Simulation summary

Q: What does r²SCAN+U give for Mn3Na2O7 (P-1, No. 2)?
A: The volume is 11 Å³ per atom.
When it is measured, the volume is 11.43 Å³/atom (diffraction).

Task: estimate the r²SCAN+U result for strontium gallium tantalate (Sr2GaTaO6) (I4/m, No. 87).
Answer: volume 12 Å³ per atom
As measured, it has a volume of 12.27 Å³/atom (298 K, diffraction).

Task: estimate the r²SCANh result for scheelite-type zirconium germanate.
Answer: volume 10 Å³ per atom
As measured, it has a volume of 10.41 Å³/atom (diffraction).

Q: What does r²SCAN+U give for Ba3FeNb2O9 (C2/m)?
A: The volume is 14 Å³ per atom.